We ran DD-r2SCANH on Rn in P63/mmc and found that its calculated min. direct gap is 8.275 eV.
We ran r2SCAN on Sb5Ga3N4As4 in R3m (constrained to the In5Ga3N4As4 lattice) and found that its mean nearest-neighbour distance is 2.298 angstrom and its average Sb-site bond length (first coordination sphere) is 2.377 angstrom.
We ran MS0 on In2AlP2As in Cm and found that its calculated min. direct gap is 1.429 eV.
When Sb2GaP2As in I4mm is calculated with OFR2, the density of electronic states g(E) within roughly 0.2 eV on either side of the Fermi level is 0.256 states/eV per atom.
We ran PBEsol on PdK2S2 in Pbam and found that its average volume per atom is 23.9 Å3/atom.
We ran MS0 on ZnNi9Sb2 in P4/mmm (remark: doubtful) and found that its average volume per atom is 11.8 Å3/atom.
We ran HSE06 on WMn3O6 in R-3 (-1% strain applied along the [11-20] axis) (remark: not the ground state) and found that its maximum atom-resolved spin moment is 4.562 μ_B. As measured, unstrained WMn3O6 (Ni3TeO6-type, R3) has an ordered moment of 4.4 μB (for Mn, 5 K, neutron powder diffraction).
We ran r2SCAN-L on Pb2Zn3S4Se in I-4m2 (remark: doubtful: it includes the strain energy of another functional's geometry) and found that its formation energy per atom is -0.68 eV per atom.
We ran MACE-MPA-0 (machine-learned potential) on Sc2Bi4O9 in C2/m and found that its incompressibility is 64 GPa.
When PdFe3Mn in I4mm is calculated with PBEsol, the crystal density is 8.935 g/cc, the mean nearest-neighbour distance is 2.476 angstrom, the a is 2.847 angstrom, the lattice constant c is 15.09 angstrom and the Pd-site bond length averaged over the 14 nearest neighbours is 2.751 angstrom.
We ran LDA on Pd3Sb2 in Ibam (remark: doubtful: it includes the strain energy of another functional's geometry) and found that its formation energy per atom is -0.43 eV per atom.
When CoScC in P42/mmc (ferromagnetic) is calculated with r2SCAN, the calculated energy gap is 0.00 eV.
We ran LDA on Mo2As3 in C2/m (biaxially strained by +1.6% in the (001) plane, cell otherwise fixed) and found that its density of electronic states g(E) within roughly 0.2 eV on either side of the Fermi level is 0.441 states/eV per atom.
We ran PBEsol on V2PdAuS4 in P-31m and found that its average volume per atom is 15.8 Å3/atom.
When SrNiBr6 in R-3 is calculated with HSE06, the a is 6.666 angstrom, the lattice constant c is 18.59 angstrom, the crystal density is 4.358 g/cc and the mean nearest-neighbour distance is 2.475 angstrom.
We ran PBEsol+SOC on Nb2FeCa3O9 in P-3m1 and found that its density of electronic states g(E) within roughly 0.4 eV on either side of the Fermi level is 0.163 states/eV per atom, its maximum atom-resolved spin moment is 3.665 μ_B and its highest atom-resolved orbital moment mL in absolute value is 0.056 μ_B.
We ran OFR2 on MoTi4GeSi2 in Imm2 (biaxially strained by -2.4% in the (001) plane) and found that its density of electronic states g(E) within roughly 0.2 eV on either side of the Fermi level is 0.637 states/eV per atom.
When L21 SnCuNi2 (+3% strain applied along the [110] axis) is calculated with rev-vdW-DF2, the calculated energy gap is 0.00 eV.
When TiMoReSe6 in P3m1 is calculated with r2SCAN+rVV10, the average volume per atom is 20.9 Å3/atom.
When HgB2C8N8 in P-3m1 (at 1.5 GPa) is calculated with HLE16 (remark: doubtful), the hole effective mass mh* harmonically averaged over directions is 3.057 m0.
We ran GW (G0W0@PBEsol) on Mg2SnCdSe4 in C2/m (+1.5% biaxial strain in the (010) plane, other dimensions held) and found that its calculated energy gap is 0.76 eV.
We ran HSE12s on NiPd5Ge4 in Pm (-1.5% strain applied along the [100] axis) and found that its average volume per atom is 15.2 Å3/atom.
We ran M08-HX on In3Al2B3P8 in P222 (+2% biaxial strain in the (010) plane, other dimensions held) and found that its calculated energy gap is 3.24 eV.
We ran rev-vdW-DF2 on W4TiSe10 in P-3m1 and found that its average volume per atom is 20.6 Å3/atom.
When strontium disilicide in P4332 is calculated with LDA, the average volume per atom is 22.2 Å3/atom. Measurements on it find a volume of 23.04 Å³/atom (diffraction).
When LaAu2Li2 in I4/mmm (-0.8% biaxial strain in the (001) plane) is calculated with PBEsol+D3(BJ), the average volume per atom is 19.2 Å3/atom.
When Cu4CoCaO6 in Pmm2 is calculated with PBEsol, the density of electronic states g(E) within roughly 0.4 eV on either side of the Fermi level is 0.551 states/eV per atom, the near-EF spin polarization is -25.30 % and the maximum atom-resolved spin moment is 2.371 μ_B.
When Zn3Pb5Se4Te4 in Cm is calculated with r2SCAN, the average volume per atom is 34.8 Å3/atom.
We ran r2SCAN on TlHgCsCl6 in P312 and found that its single-crystal elastic constant C33 is 15.61 GPa, its single-crystal elastic constant C44 is 5.83 GPa, its Voigt-Reuss-Hill Poisson ratio ν_VRH is 0.381, its longitudinal sound velocity vl (polycrystalline) is 2.305 km s⁻¹, its transverse acoustic velocity vT in polycrystalline form is 1.010 km s⁻¹ and its Debye temperature derived from elastic moduli is 103.5 K.
When YHCl2 in P63/mmc (+1% uniaxial strain along [1-100]) is calculated with r2SCAN+D3(BJ), the average volume per atom is 19.7 Å3/atom.
When Pb3SeTe2 in I4/mmm is calculated with PBEsol, the average volume per atom is 31.8 Å3/atom.
When FeRu2 in I4/mmm is calculated with PET-OMat-S (machine-learned potential), the average volume per atom is 12.7 Å3/atom.